Computed values

## CuZr (Cm), -1% biaxial strain in the (100) plane
GGA-PBE results
longest Zr–X distance (X = first-shell neighbor): 3.351 angstrom

## SrFeCO2 (P4/mmm, no. 123)
GGA-PBE results
theoretical band gap Eg: 0.0 eV

## LiInOTe (Pmm2, no. 25)
r2SCAN meta-GGA results
remark: doubtful: it relaxed to a cell whose proportions differ from the given one's by over 8%
volume per atom: 21 A^3/atom

## Ga2Al2AsSb3 (R3m), -0.75% uniaxial strain along [0001]
PET-OMat-S (machine-learned potential) results
minimum optical phonon frequency ω_min at the Γ point (imaginary modes negative): 36.87 cm^-1

## NaLaHf2O6 (P4/mmm, no. 123)
revPBE results
remark: doubtful: it includes the strain energy of another functional's geometry
enthalpy of formation: -3.0 eV atom⁻¹

## Sb3Ga3N4As2 (P3m1, no. 156)
GGA-PBEsol results
enthalpy of formation: 0.3 eV atom⁻¹

## 8H-SiC, uniaxial [0001] strain of -4.5%
r2SCAN meta-GGA results
hole conductivity effective mass (directional harmonic mean): 0.519 m_0
energy relative to the unstrained structure: 39.19 meV per atom
stress along the uniaxial loading direction (positive for tension): -27.43 GPa
lab value: unstrained SiC (6H, P63mc): hole mass = 1 m_e (single overall value)

## CoAgAl (P3m1), +2.4% biaxial strain in the (0001) plane
DFT-LDA results
DOS near EF (about ±0.2 eV): 0.803 states/eV per atom
Fermi velocity averaged over the Fermi surface: 3.070 10⁵ m/s
spin polarization near the Fermi level: -42.30 %
maximum local spin moment: 0.963 μ_B

## In3Al4NAs6 (R3m, no. 160), in the Ga3Al4NAs6 lattice
r2SCAN meta-GGA results
average nearest-neighbor distance ⟨dNN⟩: 2.336 angstrom
mean radius of the first coordination shell around the indium site: 2.453 angstrom

## face-centered cubic Ag
revPBE results
DOS near EF (about ±0.2 eV): 0.280 states/eV per atom
Fermi velocity averaged over the Fermi surface: 13.81 10⁵ m/s
modulus of rigidity (Hill average): 24.59 GPa
E_VRH: 66.77 GPa
C11: 95.85 GPa
C12: 69.20 GPa
lab value: shear modulus = 28 GPa (approximate), Young's modulus = 82.7 GPa (293 K, isotropic aggregate), C11 = 124 GPa (A1, single crystal, 298 K, adiabatic), C12 = 93.7 GPa (single crystal, 298 K)

## ordered WTe1.5S0.5, two-dimensional crystal, strained -1.5% along both in-plane axes
rVV10 results
remark: doubtful
electron affinity (EA): 3.9 eV

## MoGeSi (I4mm, no. 107), uniaxial [001] strain of +1.5%
GGA-PBEsol results
volume per atom: 14 A^3/atom

## NiMn (R-3m, no. 166), (0001) biaxial strain, ε = +1.5%
MEAM (force field) results
volume per atom: 12 A^3/atom
lab value: unstrained NiMn (P4/mmm): volume = 11.89 Å³/atom (diffraction)

## In2GaAs3 (Imm2, no. 44)
DFT-LDA results
remark: doubtful
modulus of rigidity (Hill average): 31.59 GPa
E_VRH: 81.38 GPa
νH: 0.288
HV (empirical estimate): 4.770 GPa
isotropic aggregate VP: 4.327 km/s
shear sound speed (polycrystalline): 2.361 km/s

## ordered Zn0.25Hg0.75Te (P-43m, no. 215)
r2SCAN meta-GGA results
calculated density: 7.259 g cm⁻³
average nearest-neighbor distance ⟨dNN⟩: 2.734 angstrom
unit cell dimension a: 6.458 angstrom
mean Hg-site bond distance (CN = 4): 2.841 angstrom

## Ca5OSe4 (I4/mmm), at 2 GPa
GGA-PBEsol results
volume per atom: 22 A^3/atom

## HfMoN2F2 (P-4m2)
rVV10 results
enthalpy of formation: -1.7 eV atom⁻¹

## YVAs2 (P4/mmm, no. 123), (001) biaxial strain, ε = -1.5%
DFT-LDA results
theoretical band gap Eg: 0.0 eV

## In4GaAlSb6 (P3m1)
PET-OMAD-S (machine-learned potential) results
enthalpy of formation: -0.1 eV atom⁻¹

## SnSi5Ge6 (C2, no. 5), (010) biaxial strain, ε = +1%
GFN1-xTB (tight binding) results
CBM effective mass: 0.36 m_0

## Ni3Sn2 (Pnma), +2% biaxial strain in the (001) plane
GGA-PBEsol results
unit cell dimension a: 7.201 angstrom
cell length b: 5.250 angstrom
lattice constant c: 7.932 angstrom
calculated density: 9.159 g cm⁻³
average nearest-neighbor distance ⟨dNN⟩: 2.523 angstrom
d_min(Ni–first shell): 2.480 angstrom
lab value: Ni3Sn2 (Pnma): a = 7.121, b = 5.193, c = 8.145 Å (powder XRD, on the paper's own axes)

## NaTaSO2 (P4/mmm, no. 123)
r2SCAN meta-GGA results
remark: doubtful; without LO-TO splitting
highest-frequency Γ mode without LO–TO splitting: 500 cm^-1

## ordered Sn0.5Si0.5Se2 (C2, no. 5)
GGA-PBEsol results
hole conductivity effective mass (directional harmonic mean): 0.933 m_0

## ordered Mg0.5Zn0.5O (P3m1, no. 156)
r2SCAN meta-GGA results
minimum optical phonon frequency ω_min at the Γ point (imaginary modes negative): 134.7 cm^-1
⟨ε∞⟩: 3.434
zero-frequency electronic refractive index (directional average): 1.853